DFT results

When orthorhombic CaBeF4 (calcium fluoroberyllate) [Cmcm] is calculated with r²SCAN0, the theoretical band gap is 11.46 eV.
We ran HSE06 on triclinic KTaSiS5 [P-1] and found that its theoretical band gap is 1.61 eV.
We ran r2SCAN on orthorhombic Na2ZnSi2O6 [Fdd2] and found that its theoretical band gap is 4.61 eV.
We ran PBE+U on LaVO3 [R-3m] and found that its theoretical band gap is 0.48 eV. Experiment gives LaVO3 (perovskite, Pnma) an optical gap of 1.0 eV (approximate value).
We ran r²SCAN+rVV10 on monoclinic SrHf2O4F2 [P2_1/c] and found that its theoretical band gap is 4.74 eV.
We ran HSE06 on cubic Ba2SrWO6 [F-43m] and found that its theoretical band gap is 4.07 eV.
When monoclinic SrMg2Al2N4 [Cm] is calculated with HSE06, the theoretical band gap is 3.67 eV.
We ran HSEsol on Cs2InSbCl6 [Fm-3m] and found that its theoretical band gap is 0.90 eV.
When monoclinic K3Na4Fe2S6 [C2/m] is calculated with r2SCAN, the theoretical band gap is 1.36 eV.
We ran HSE06 on stannite Cu2MnSnS4 [I-42m] and found that its theoretical band gap is 1.29 eV. As measured, Cu2MnSnS4 (I-42m) has a band gap of 1.59 eV (stannite, direct).
We ran r²SCAN+U on CaFeO3 [P-1] and found that its theoretical band gap is 1.26 eV.
We ran r2SCAN on orthorhombic CsRbS2 [Imm2] and found that its theoretical band gap is 2.06 eV.
When tetragonal KNb4O6 [P4/mmm] is calculated with r2SCAN, the theoretical band gap is 0.00 eV.
We ran PBE on tetragonal CsPb2Br5 and found that its theoretical band gap is 3.08 eV. In experiments on CsPb2Br5 (I4/mcm), the optical gap is 3.26 eV (tetragonal, powder, UV-visible absorption spectroscopy).
When Fe2B7 [C2/m] is calculated with r2SCAN, the theoretical band gap is 0.00 eV.
We ran HSE06 on tetragonal Tl2PbMgTe4 [I-42m] and found that its theoretical band gap is 0.21 eV.
We ran rev-vdW-DF2 on GeSiHF7 [R3m] and found that its theoretical band gap is 5.72 eV.
When CuFeS2 [I-42d] is calculated with HSE06, the theoretical band gap is 1.58 eV. Experiment gives it a band gap of 0.53 eV (chalcopyrite).
When orthorhombic BaNiF4 (barium nickel fluoride) [Cmc2_1] is calculated with r²SCAN+U, the theoretical band gap is 4.99 eV.
When rhombohedral Ga4SnTeSe4 [R3m] is calculated with r²SCAN+rVV10, the theoretical band gap is 0.51 eV.
When Ba2Cd [I4/mmm] is calculated with PBE, the theoretical band gap is 0.00 eV.
We ran DD-r²SCANH with spin-orbit coupling on cubic spinel zinc thioaluminate and found that its theoretical band gap is 3.94 eV. Experimentally, it has a band gap of 3.5 eV (single crystal, 300 K, optical absorption edge).
When Rb2Pb2S3 [C2/c] is calculated with HSE06, the theoretical band gap is 2.32 eV.
When CaHgI3 [P-31m] is calculated with HSE06, the theoretical band gap is 1.39 eV.
When monoclinic Cs3SrTlPb3 [C2/m] is calculated with HSE06, the theoretical band gap is 0.78 eV.
When cubic CoPSe (cobalt phosphoselenide) [P2_13] is calculated with HSE06, the theoretical band gap is 1.70 eV.
We ran r2SCAN on monoclinic Ca5Lu4O11 [C2/m] and found that its theoretical band gap is 3.89 eV.
We ran r2SCAN on tetragonal Sr9Mn2Bi6O2 [P4mm] and found that its theoretical band gap is 0.00 eV.
When orthorhombic TaVCoB5 [Cmcm] is calculated with r2SCAN, the theoretical band gap is 0.00 eV.
When tetragonal LiLa5S8 [I-4] is calculated with HSE06, the theoretical band gap is 2.77 eV.
When InCl [Pnma] is calculated with HSE06, the theoretical band gap is 1.71 eV.
When FeF3 [Pmmm] is calculated with r²SCAN+U, the theoretical band gap is 3.72 eV.